Computed values

Compound  Space group  Case  Theory  Cell volume per atom [Å3/atom]  experimental value
wurtzite InAs  P6_3mc  -  r2SCAN+D3(BJ)  28.0  InAs (F-43m): volume 27.79 Å³/atom (diffraction)
Li3Cu4NbO8  C2/m  -  MACE-MPA-0 (machine-learned potential)  10.1  -
fcc Ni  -  started as Fmmm  DFT-PBE  10.9  volume 10.94 Å³/atom (diffraction)
quartz (SiO2)  P3_121  -1% biaxial strain in the (0001) plane  rev-vdW-DF2  12.2  unstrained SiO2 (P3121): volume 12.62 Å³/atom (diffraction)